Computed values

formula & symmetry & system & functional & remark & result & expt. \\
\hline
InGaN2 & P3m1 & +1.5% uniaxial strain along [1-100] & revPBE+D3(BJ) & - & calculated E_g 0.35 eV & In0.5Ga0.5N (alloy, wurtzite, P63mc): band gap = 1.75 eV (film, 295 K, optical absorption) \\
HfSi3C4 & R3m, no. 160 & - & GFN1-xTB (tight binding) & doubtful & electron effective mass m* 2.74 mₑ & - \\
CuAu-ordered AlGaN2 & P-4m2, no. 115 & under biaxial strain of +3% in the (110) plane, other dimensions fixed & LDA & - & calculated E_g 2.35 eV & - \\
Zn4HgS5 & R3m, no. 160 & - & Stillinger-Weber (force field) & - & polycrystalline shear modulus in the Voigt-Reuss-Hill approximation 23.88 GPa; E_VRH 65.17 GPa; isotropic Poisson ratio (VRH) 0.364; speed of sound (longitudinal, polycrystalline) 4.744 km/s; v_t (polycrystal) 2.192 km/s; Debye temperature derived from elastic moduli 267.4 K & - \\
orthorhombic tridymite (SiO2) & C2221, no. 20 & +1.6% [100] uniaxial strain & AM05 & - & ΔE vs. the undeformed cell 0.593 meV atom⁻¹; uniaxial stress σ (positive in tension) 0.821 GPa & - \\
TiHfPb2O6 & P4/mmm, no. 123 & external pressure of 10 GPa & PBE0 & - & calculated E_g 3.50 eV & - \\
Co & Fm-3m, no. 225 & - & PW91 & - & density of states within about 0.2 eV of the Fermi energy 1.190 states/eV per atom; mean carrier speed at the Fermi energy 3.691 10⁵ m/s; spin polarisation near the Fermi level -73.75 %; maximum spin magnetic moment on a single atom 1.715 μ_B & Co (cubic close-packed (fcc), nanocrystalline, Fm-3m): ordered moment = 1.8 μB (film, 21.6 nm, for Co, 300 K, SQUID magnetometry) \\
SnAsGe2 & Pmm2, no. 25 & external pressure of 8 GPa & PBE & doubtful & density of states within about 0.2 eV of the Fermi energy 0.362 states/eV per atom & - \\
Zn4CdO5 & R3m, no. 160 & - & MACE-MPA-0 (machine-learned potential) & - & frequency of the lowest Γ-point optical mode (negative values denote imaginary frequencies) 40.73 1/cm & - \\
RbCuTiN2 & P-4m2 & +1.6% biaxial strain in the (110) plane & PET-OMat-S+D3(BJ) (machine-learned potential) & - & volume 16.8 Å³/atom & - \\
BiSbS2I2 & Pmn21, no. 31 & +1.5% [100] uniaxial strain, lateral dimensions fixed & HSE06+D3(BJ) & doubtful: the step to a band edge, which was taken from another method's bands, may not hold here & calculated smallest valence-to-conduction band gap at the same k-point 2.335 eV & - \\
Hf3CN2 & P6322, no. 182 & +1.6% isotropic strain within the (0001) plane & PBEsol & - & volume 12.0 Å³/atom & - \\
Mo2WN3 & P-6m2, no. 187 & - & PBEsol & - & lattice parameter a 2.848 Å; lattice constant c 8.539 Å; ρ_calc 11.57 g cm⁻³; average nearest-neighbor distance 2.156 Å & - \\
BaMnF4 & Cmc21 & no spin & PBEsol & doubtful: it includes the strain energy of another functional's geometry & energy relative to the FM-initialized state 2684 meV per Mn atom & - \\
CdMgS2 & P3m1, no. 156 & - & GW (G0W0@PBE) & - & calculated smallest valence-to-conduction band gap at the same k-point 3.176 eV & - \\
Si4GeSn3 & Cmm2 & +0.8% biaxial strain in the (001) plane & PET-OMAD-S (machine-learned potential) & - & volume 25.5 Å³/atom & - \\